DFT results

## NaBrF₂ (space group No. 194), at 16 GPa
PET-OMAD-S (machine-learned potential) results
frequency of the lowest Γ-point optical mode (negative values denote imaginary frequencies): -97.63 1/cm

## Ga₂InBP₄ (space group No. 160), on the lattice of InGa2BAs4
DFT-PBEsol results
frequency of the lowest Γ-point optical mode (negative values denote imaginary frequencies): 55.29 1/cm

## CdRu₃SiGe (space group No. 139)
PET-OMat-S (machine-learned potential) results
frequency of the lowest Γ-point optical mode (negative values denote imaginary frequencies): -27.62 1/cm

## ZrV3 (space group Fm-3m), on the lattice of TiV3
DFT (r2SCAN) results
frequency of the lowest Γ-point optical mode (negative values denote imaginary frequencies): 159.0 1/cm

## strontium orthosilicate (space group No. 139)
DFT (r2SCAN) results
frequency of the lowest Γ-point optical mode (negative values denote imaginary frequencies): 149.1 1/cm
ε∞ (isotropic average): 3.538
long-wavelength refractive index n∞ averaged over polarisation directions: 1.881
optical anisotropy Δn (ne − no): -0.014
observed: Sr2SiO4 (P21/c): refractive index = 1.756 (at 589 nm, greatest principal value, immersion)

## In₇P₂As₂Sb₃ (space group No. 160), +1.2% uniaxial strain along [0001]
DFT-PBEsol results
frequency of the lowest Γ-point optical mode (negative values denote imaginary frequencies): 21.67 1/cm

## NaLiBe2Bi2 (space group P-3m1)
AM05 results
frequency of the lowest Γ-point optical mode (negative values denote imaginary frequencies): 23.07 1/cm

## Ca2ThS4 (space group Cmmm), -4.5% uniaxial strain along [001]
DFT (r2SCAN) results
frequency of the lowest Γ-point optical mode (negative values denote imaginary frequencies): 62.85 1/cm
ε∞ (isotropic average): 4.556
long-wavelength refractive index n∞ averaged over polarisation directions: 2.134

## BaSi2 (space group P4332), -2% biaxial strain in the (111) plane
hybrid DFT (HSE06) results
frequency of the lowest Γ-point optical mode (negative values denote imaginary frequencies): 58.38 1/cm

## FeRh2In (space group P4/mmm), -1.5% uniaxial strain along [100]
DFT-PBEsol results
frequency of the lowest Γ-point optical mode (negative values denote imaginary frequencies): 134.3 1/cm

## BiIn₂SbSe₄ (space group No. 10), +1.6% biaxial strain in the (001) plane, other dimensions held
DFT (r2SCAN) results
frequency of the lowest Γ-point optical mode (negative values denote imaginary frequencies): -62.36 1/cm

## PdTa (space group No. 129), -3% biaxial strain in the (001) plane
hybrid DFT (HSE06) results
frequency of the lowest Γ-point optical mode (negative values denote imaginary frequencies): 137.9 1/cm

## PbCd5Te6 (space group R3)
hybrid DFT (HSE06) results
frequency of the lowest Γ-point optical mode (negative values denote imaginary frequencies): 26.47 1/cm

## NaRb2TeF (space group P4/mmm)
DFT-PBEsol results
remark: doubtful
frequency of the lowest Γ-point optical mode (negative values denote imaginary frequencies): -43.60 1/cm
ε∞ (isotropic average): 4.183
long-wavelength refractive index n∞ averaged over polarisation directions: 2.045

## cadmium bromide (space group No. 156)
HSE06+D3(BJ) results
frequency of the lowest Γ-point optical mode (negative values denote imaginary frequencies): 17.86 1/cm

## SnInAg (space group No. 8)
DFT-PBEsol results
frequency of the lowest Γ-point optical mode (negative values denote imaginary frequencies): 36.94 1/cm

## ZnSrSi (space group No. 194)
DFT (r2SCAN) results
frequency of the lowest Γ-point optical mode (negative values denote imaginary frequencies): 88.91 1/cm

## chalcopyrite copper indium sulfide (space group No. 122), +1% biaxial strain in the (001) plane
PET-MAD-S 1.6 (machine-learned potential) results
frequency of the lowest Γ-point optical mode (negative values denote imaginary frequencies): 63.92 1/cm

## InTaF₆ (space group No. 225)
DFT-PBEsol results
frequency of the lowest Γ-point optical mode (negative values denote imaginary frequencies): -29.67 1/cm
ε∞ (isotropic average): 2.128
long-wavelength refractive index n∞ averaged over polarisation directions: 1.459
optical anisotropy Δn (ne − no): 0.000

## Al₇P₅Sb₂ (space group No. 160)
DFT-PBEsol results
frequency of the lowest Γ-point optical mode (negative values denote imaginary frequencies): 35.24 1/cm

## tetragonal tungsten trioxide (space group No. 129), +3% shear strain between [001] and [110]
vdW-DF3-opt1 results
frequency of the lowest Γ-point optical mode (negative values denote imaginary frequencies): -158.7 1/cm

## NaAlO2 (space group I-42d)
HISS results
frequency of the lowest Γ-point optical mode (negative values denote imaginary frequencies): 145.6 1/cm

## Ni₂LaCaSi₄ (space group No. 38), +1% biaxial strain in the (100) plane
DFT (r2SCAN) results
frequency of the lowest Γ-point optical mode (negative values denote imaginary frequencies): 107.8 1/cm

## ordered PbGeS₀.₅Te₁.₅ (space group No. 160)
DFT (r2SCAN) results
frequency of the lowest Γ-point optical mode (negative values denote imaginary frequencies): 28.06 1/cm